formula, space group, method, mean atomic volume [Å3/atom], experiment
TiSe, P63/mmc, HSE, 16.6, volume 17.06 Å³/atom (diffraction)